SrCaNCl (R3m)
functional: DFT (PBEsol)
lowest optical phonon at the zone centre (negative if imaginary): 115.9 cm⁻¹

Nb2PdS6, 2D form, ε_biax = +2.4% in plane
functional: DFT (PBEsol)
work function: 5.80 eV

ScAlO3 (Cm)
functional: DFT-LDA
mean electron mass: 0.78 m_e

delafossite CuInO2 (R-3m), -1.6% biaxial strain in the (11-20) plane
functional: DFT (PBEsol)
lowest optical phonon at the zone centre (negative if imaginary): 121.5 cm⁻¹

BST50 (Amm2, no. 38)
functional: DFT (PBEsol)
calculated band gap: 1.96 eV
observed: BaSrTi2O6 (alloy, Pm-3m): band gap 3.46 eV (film, optical absorption edge)

Ti2NbZrGe2Si6 (C2, no. 5)
functional: PET-OMat-S (machine-learned potential)
volume: 15.5 Å³/atom

Ag6STeI2 (C2), -0.75% uniaxial strain along [001]
functional: DFT (PBE)
lattice constant a: 7.174 Å
lattice constant b: 7.394 Å
lattice constant c: 10.13 Å
density: 6.555 g/cm³
mean distance to the nearest neighbour: 2.688 Å
shortest distance from Ag to its first shell of neighbours: 2.539 Å

SnVS4 (P3m1, no. 156), ferromagnetic (10-10) sheets with alternating magnetization
functional: DFT-LDA
density of states within about 0.4 eV of the Fermi level: 0.504 states/eV per atom
largest spin moment on one atom: 0.727 μB

TaTiS2Te2, 2D form
functional: DFT (PBEsol)
work function: 4.69 eV

MnKCs2F6 (I4/mmm, no. 139)
functional: r2SCAN meta-GGA
largest spin moment on one atom: 3.740 μB

fcc nickel hydride
functional: DFT (PBEsol)
lattice constant a: 3.670 Å
density: 8.021 g/cm³
mean distance to the nearest neighbour: 1.835 Å
observed: a = 3.725 Å (β, fcc)

YPb3 (Pm-3m)
functional: vdW-DF-cx
volume: 28.3 Å³/atom
observed: volume 27.89 Å³/atom (diffraction)

BiLa2CaO6 (R-3, no. 148)
functional: DFT (PBE)
energy of formation: -2.43 eV/atom

H12CrN4Cl2I (C2/m, no. 12)
functional: DFT (PBEsol)
energy of formation: -0.66 eV/atom

W4Se7Te (P3m1, no. 156), +2% isotropic strain within the (0001) plane
functional: GFN1-xTB (tight binding)
energy relative to the unstrained cell: 8.932 meV/atom
mean in-plane stress, positive in tension: 3.653 GPa

SnSi4C5 (R3m, no. 160), +3% isotropic strain within the (0001) plane
functional: DFT-LDA
volume: 11.7 Å³/atom

ZrHfCaBaO6 (I-4, no. 82), +1% isotropic strain within the (100) plane
functional: PBE0@PBE
calculated band gap: 6.32 eV

zirconium disulfide, 2D form
functional: SevenNet-l3i5 (machine-learned potential)
lowest optical phonon at the zone centre (negative if imaginary): 156.0 cm⁻¹

CuYTe2 (P3m1, no. 156), -1.2% isotropic strain within the (10-10) plane
functional: DFT-LDA
energy relative to the unstrained cell: 2.592 meV/atom
mean in-plane stress, positive in tension: -1.313 GPa

Ge2SSe (P21/m)
functional: GLLB-SC
mean electron mass: 0.27 m_e

silver antimony sulfide (R-3, no. 148)
functional: mBJ
calculated band gap: 0.60 eV
observed: AgSbS2 (miargyrite, monoclinic, Cc): band gap 1.72 eV (powder, diffuse reflectance spectroscopy)

NaLiAg2Se2 (P4mm)
functional: PET-OMat-S (machine-learned potential)
volume: 20.9 Å³/atom

MgSnCSe (R3m), -1.6% uniaxial strain along [11-20]
functional: DFT-LDA
volume: 21.3 Å³/atom

GeSnSe4, 2D form, ε_biax = +1.6% in plane
functional: DFT-LDA
hole mass (harmonic mean over directions): 0.380 m_e

PtCoFe (P3m1, no. 156)
functional: r2SCAN meta-GGA
remark: doubtful: it includes the strain energy of another functional's geometry
energy of formation: -0.06 eV/atom

LiFeF3 (Cmc21), -1.2% biaxial strain in the (001) plane
functional: DFT-LDA
volume: 9.6 Å³/atom

Ta2LiNaO6 (R3, no. 146)
functional: DFT (PBE)
lowest optical phonon at the zone centre (negative if imaginary): 121.1 cm⁻¹
mean electronic relative permittivity: 4.976
long-wavelength refractive index (mean over directions): 2.231
birefringence (extraordinary less ordinary index): -0.004

chalcopyrite copper gallium sulfide (I-42d, no. 122)
functional: CHGNet 0.3.0 (machine-learned potential)
volume: 19.1 Å³/atom
observed: volume 18.72 Å³/atom (diffraction)

SnHfSr2O6 (Fm-3m, no. 225), at 3 GPa
functional: DFT (PBEsol)
calculated band gap: 3.99 eV

MoW3Se12 (P4, no. 75)
functional: PET-MAD-S 1.6 (machine-learned potential)
volume: 28.6 Å³/atom

cubic TaBiBa2O6 (Fm-3m, no. 225), +1% axial strain in the [111] direction
functional: DFT (PBE)
energy relative to the unstrained cell: 0.473 meV/atom
uniaxial stress, positive in tension: 0.877 GPa

Zr3HfO8 (Amm2, no. 38), +3% isotropic strain within the (001) plane
functional: DFT (PBEsol)
lattice constant a: 3.686 Å
lattice constant b: 7.369 Å
lattice constant c: 10.22 Å
density: 6.940 g/cm³
mean distance to the nearest neighbour: 2.098 Å
shortest distance from O to its first shell of neighbours: 2.088 Å